Simulation summary

[r²SCAN] Sr2PtAl [R3m], +1% uniaxial strain along [11-20]: V/N = 34.2 Å3/atom
[GGA-PBEsol] In2GaAlN4 [I-4]: unit cell dimension a = 4.732 angstrom, lattice parameter c = 9.280 angstrom, ρ = 6.111 g/cc, nearest-neighbor distance averaged over all atoms = 1.971 angstrom
[r2SCAN+SOC] Ba2SrCaAg [P4/mmm, No. 123]: V/N = 51.7 Å3/atom
[r²SCAN] Nb3Pd2 [I4/mmm, No. 139], +3% (001) biaxial strain: lowest optical phonon frequency at Γ (imaginary shown as negative) = 71.18 cm-1
[BEEF-vdW] FeC2N2S2 [C2/m] (remark: not the ground state): V/N = 18.1 Å3/atom; vs measured: volume = 16.92 Å³/atom (10 K, diffraction)
[r²SCAN] Mo2ZnC [P-6m2, No. 187]: V/N = 13.0 Å3/atom
[HSE12s] Hf2MoAu [P4/mmm, No. 123] (remark: without LO-TO splitting): ω_max(Γ) = 209 cm-1
[optB88-vdW] ScAgZn2 [Fm-3m]: density of states N(E) averaged over approximately EF ± 0.2 eV = 0.396 states/eV per atom, mean magnitude of the group velocity on the Fermi surface = 5.727 10⁵ m/s
[r²SCAN] Zn6SSe4Te [P3m1, No. 156]: formation energy from the elements = -0.79 eV atom⁻¹
[optB88-vdW] In4Se3S [R3m, No. 160], +1% uniaxial strain parallel to [11-20]: computed energy gap = 0.35 eV
[GGA-PBEsol] CdCo2O3 [P3m1] (remark: not the ground state): lowest optical phonon frequency at Γ (imaginary shown as negative) = 30.38 cm-1
[TASK] BeHg2Zn2Se5 [I-4m2, No. 119], +2.4% uniaxial strain parallel to [100]: computed direct band gap = 1.416 eV
[HSE] B2 CoGa [Pm-3m, No. 221], +3% (111) biaxial strain: lowest optical phonon frequency at Γ (imaginary shown as negative) = 196.9 cm-1
[SevenNet-0 (machine-learned potential)] W3Si4 [I4/mmm, No. 139]: formation energy from the elements = -0.36 eV atom⁻¹
[r2SCAN+D3(BJ)] InGa3Te3Se [P3m1, No. 156], +1.5% (0001) biaxial strain: out-of-plane strain normal to (0001) = -0.866 %
[PBEsol+D3(BJ)] AgLi2LaP2 [P-3m1], -3% uniaxial strain along [0001]: V/N = 16.5 Å3/atom
[r²SCAN] ZrCuSi [P-6m2, No. 187]: density of states N(E) averaged over approximately EF ± 0.4 eV = 0.506 states/eV per atom, unscreened plasma frequency along c = 4.357 eV, direction-averaged ρλ = 11.96 10⁻¹⁶ Ω m², basal-plane ρλ = 11.68 10⁻¹⁶ Ω m², c-axis resistivity–mean free path product = 12.57 10⁻¹⁶ Ω m²
[HSE] Li4CuNI2 [Immm, No. 71] (remark: without LO-TO splitting): ω_max(Γ) = 614 cm-1
[HSE] Al3BP3Sb [P3m1, No. 156], P = 2 GPa: density of states N(E) averaged over approximately EF ± 0.2 eV = 0.098 states/eV per atom
[HSEsol+SOC] ScSbGa2O6 [Pcc2]: maximum phonon frequency at Γ (simulation cell) = 762.3 cm-1
[MACE-MPA-0 (machine-learned potential)] In2Al5Sb7 [R3m]: elastic stiffness constant C44 = 18.73 GPa, Voigt-Reuss-Hill Poisson ratio ν_VRH = 0.300, HV (empirical estimate) = 3.300 GPa, longitudinal wave velocity of the polycrystalline aggregate = 4.089 km s⁻¹, transverse sound velocity vt of the polycrystalline aggregate = 2.186 km s⁻¹, elastic Debye temperature θD = 230.1 K
[r²SCAN] Be2Zn4Se2TeS3 [Cm, No. 8]: electron effective mass = 0.21 mₑ
[GGA-PBEsol] AuCu2Zn [P4/mmm, No. 123]: density of states N(E) averaged over approximately EF ± 0.2 eV = 0.304 states/eV per atom, mean magnitude of the group velocity on the Fermi surface = 9.009 10⁵ m/s, G_VRH = 45.04 GPa, Young's modulus (Voigt–Reuss–Hill average) = 123.3 GPa, elastic stiffness constant C11 = 192.8 GPa, elastic stiffness constant C12 = 133.1 GPa
[rVV10] elemental fluorine (F) [Cmce, No. 64], P = 3 GPa: V/N = 11.3 Å3/atom